First-principles data

Task: estimate the HSE result for Mn2CoS3O3 in Cm (remark: doubtful: it includes the strain energy of another functional's geometry).
Answer: energy of mixing from Mn2CoO6 and Mn2CoS6 in the C2/m structure 157.4 meV/atom

Q: What does r2SCAN+rVV10 give for gamma-TaNO?
A: The calculated widest gap near the Fermi level is 2.648 eV and the calculated gap between filled and empty levels is 2.648 eV.
In the lab, it shows an optical gap of 2.15 eV (roughly, at an unstated temperature).

Q: What does r²SCAN give for a neutral Sn monovacancy (V_Sn) in SnCr2Te4 in I41/amd, no. 141 (28-atom cell)?
A: The mean outward shift of the defect site's first shell of neighbours is -0.088 Å and the largest shift of a host atom is 0.109 Å.

Task: estimate the HSE result for a neutral Te monovacancy (V_Te) (site 3 of 9) in a sheet of Sc2Bi2Sb2Te9 (30-atom cell) (remark: doubtful).
Answer: electron affinity 4.61 eV

Task: estimate the rev-vdW-DF2 result for the (110) surface of SrRhAuGa2 in P4/nmm, no. 129 (4.4 Å film).
Answer: density of states within about 0.2 eV of the Fermi level 0.589 states/eV per atom

Q: What does HSE give for the (101) surface of Nb4WSi3 in I4/mcm, no. 140 (6.7 Å film)?
A: The work function is 4.01 eV.

Q: What does r²SCAN give for the (010) surface of La4AuBr5 in C2/m, no. 12 (6.1 Å film)?
A: The density of states within about 0.2 eV of the Fermi level is 0.686 states/eV per atom.

Q: What does GGA-PBEsol give for the (10-11) surface of Sc2Hf3N4 in P-3m1, no. 164 (10.8 Å film)?
A: The density of states within about 0.2 eV of the Fermi level is 0.372 states/eV per atom.